Calculated properties

crystal, symmetry, theory, volume [Å³ per atom], measured
Na3Sm2(BO3)3, Cm, r²SCAN, 11.5, -
Li13Mg8Cu15Sb4, No. 164, r²SCAN, 16.1, -
Pb4CdTe5, I4/m, r2SCAN+rVV10, 32.9, -
LaAuSb2, No. 129, r²SCAN, 26.6, volume = 25.66 Å³/atom (diffraction)
LuPtZn, No. 62, r2SCAN+rVV10, 18.2, -
HgIn, No. 166, r²SCAN, 25.9, volume = 24.25 Å³/atom (diffraction)
Tl2W2O7, No. 38, r2SCAN+rVV10, 14.8, -
K2Ga2Al3F13, No. 12, r2SCAN+rVV10, 14.2, -
ZrVO3(PO4), No. 198, r²SCAN, 16.3, -
RhSCl, No. 216, r²SCAN, 21.1, -
LiAg6In, No. 225, r²SCAN, 17.5, -
RaSn(BO3)2, R-3, r2SCAN+rVV10, 13.2, -
YCuOS, No. 129, r2SCAN+rVV10, 14.9, -
VO2F, No. 33, r2SCAN+rVV10, 11.8, -
YbAg4, No. 87, PBE, 20.1, -
Pb2SnGeS4, Cm, r²SCAN, 25.3, -
NaBaCd4As4, No. 10, r²SCAN, 26.5, -
SrMnHgP2, No. 11, r²SCAN, 22.6, -
Li4BeGeSi2, P3m1, r²SCAN, 15.6, -
RbGaH4, No. 129, PBEsol, 15.9, -
CaIrO3, No. 63, r²SCAN, 11.3, "volume = 11.34 Å³/atom (298 K, diffraction)"
KICl, No. 139, r2SCAN+rVV10, 36.0, -
ScBeC, P63/mmc, PBE, 10.2, -
NaCa2, No. 139, PBEsol, 38.9, -